Calculated properties

Compound & Space group & System & experimental value & Theory & Remark & Maximum zone-center phonon frequency (no LO-TO splitting) [cm⁻¹] \\
\hline
rhombohedral Al$_2$NP & R3m, #160 & +0.5% uniaxial strain along [1-100] & - & DFT (PBEsol) & without LO-TO splitting & 640 \\
1T-CrS$_2$ & - & - & - & rVV10 & without LO-TO splitting & 322 \\
β′-AgZn & Pm$\bar{3}$m, #221 & - & - & DFT (PBEsol) & without LO-TO splitting & 161 \\
trigonal Hf$_2$ZrSe$_6$ (hafnium zirconium selenide) & P$\bar{3}$1m, #162 & - & - & PBE+D3(BJ) & without LO-TO splitting & 231 \\
ferroelectric LiNbO$_3$ & R3c, #161 & +2.4% uniaxial strain along [11-20], other dimensions held & unstrained LiNbO3 (R-3): highest zone-centre phonon 738 cm⁻¹ (powder, Raman scattering) & DFT (PBE) & without LO-TO splitting & 852 \\
tetragonal Li-Pb-Sn compound Li$_2$PbSn & P4/mmm, #123 & - & - & MACE-MPA-0 (machine-learned potential) & without LO-TO splitting & 271 \\
2H-SnS$_2$ & - & - & highest zone-centre phonon 339 cm⁻¹ (single crystal, room-temperature far-infrared reflectivity) & DFT (LDA) & without LO-TO splitting & 343 \\
h-BN & P63/mmc & +1.6% uniaxial strain along [11-20] & unstrained BN (hexagonal, AA' stacking, P63/mmc): highest zone-centre phonon 1366 cm⁻¹ (Raman spectroscopy) & rev-vdW-DF2 & without LO-TO splitting & 1325 \\
hexagonal NiTe & - & - & - & DFT (LDA) & without LO-TO splitting & 222 \\
NiPdGeSi & Pmn21 & - & - & SevenNet-0 (machine-learned potential) & doubtful: it relaxed to a cell whose proportions differ from the given one's by over 8%; without LO-TO splitting & 371 \\
SnBi2Te4 & - & sheet & - & PET-MAD-S 1.6 (machine-learned potential) & without LO-TO splitting & 143 \\
trigonal Al$_3$P$_2$As & P3m1, #156 & +1.5% uniaxial strain along [0001] & - & GFN1-xTB (tight binding) & without LO-TO splitting & 401 \\
CrRuO3 & R3c & - & - & PET-OMat-S (machine-learned potential) & not the ground state; without LO-TO splitting & 541 \\
monoclinic Li$_2$VCoS$_4$ (lithium vanadium cobalt sulfide) & C2/m, #12 & - & - & SevenNet-0 (machine-learned potential) & without LO-TO splitting & 316 \\
trigonal WSiC$_2$ & P3m1, #156 & - & - & PET-MAD-S 1.6 (machine-learned potential) & without LO-TO splitting & 821 \\
rutile SnO2 & P42/mnm & +1.5% uniaxial strain along [001], other dimensions held & unstrained SnO2 (rutile (cassiterite), P42/mnm): highest zone-centre phonon 773 cm⁻¹ (Raman) & DFT (PBE) & without LO-TO splitting & 691 \\
hexagonal Li$_6$CSe & P$\bar{6}$m2, #187 & - & - & DFT (PBE) & without LO-TO splitting & 532 \\
In5P4As & I-4 & - & - & DFT (PBEsol) & without LO-TO splitting & 333 \\
orthorhombic ZrSnO$_4$ (zirconium tin oxide) & Cmmm, #65 & -3% biaxial strain in the (010) plane & - & r2SCAN+rVV10 & without LO-TO splitting & 850 \\
tetragonal Sr$_2$TiRuO$_6$ (strontium titanium ruthenium oxide) & I4/m, #87 & - & - & MACE-MPA-0 (machine-learned potential) & without LO-TO splitting & 697 \\
B20 CoGe & P213 & at 4 GPa & - & PET-MAD-S 1.6 (machine-learned potential) & without LO-TO splitting & 307 \\
B2 AlRu & Pm$\bar{3}$m, #221 & - & - & PET-OMat-S (machine-learned potential) & without LO-TO splitting & 305 \\
trigonal ordered In$_{0.5}$Ga$_{0.5}$N & P3m1, #156 & -1.5% uniaxial strain along [1-100] & - & GFN1-xTB (tight binding) & without LO-TO splitting & 468 \\
cubic W-Nb compound WNb & Pm$\bar{3}$m, #221 & - & - & DFT (PBE) & without LO-TO splitting & 228 \\
B2 MgAg & - & - & - & PET-OMat-S (machine-learned potential) & without LO-TO splitting & 194 \\
ZrSnSe$_3$Te & - & 2D form & - & PET-OMAD-S (machine-learned potential) & without LO-TO splitting & 248 \\
monoclinic Ta$_2$Nb$_4$AsP$_5$ & Cm, #8 & - & - & PET-MAD-S 1.6 (machine-learned potential) & without LO-TO splitting & 389 \\
γ-CuBr & - & +2% uniaxial strain along [111], other dimensions held & unstrained CuBr (F-43m): highest zone-centre phonon 138 cm⁻¹ (single crystal, 80 K, Raman) & GFN1-xTB (tight binding) & without LO-TO splitting & 162 \\
cubic Cs$_2$SnI$_6$ (cesium tin iodide) & Fm$\bar{3}$m, #225 & +1% biaxial strain in the (110) plane & - & PBE+D3 & without LO-TO splitting & 144 \\
monoclinic ordered CuInSe$_{1.5}$S$_{0.5}$ & C2, #5 & - & - & SevenNet-l3i5+D3(BJ) (machine-learned potential) & without LO-TO splitting & 297 \\
monoclinic Cd$_2$HfSnO$_6$ (cadmium hafnium tin oxide) & C2/m, #12 & - & - & DFT (LDA) & without LO-TO splitting & 764 \\
Ge3Sb4 & I-43d & - & - & SevenNet-l3i5 (machine-learned potential) & without LO-TO splitting & 197 \\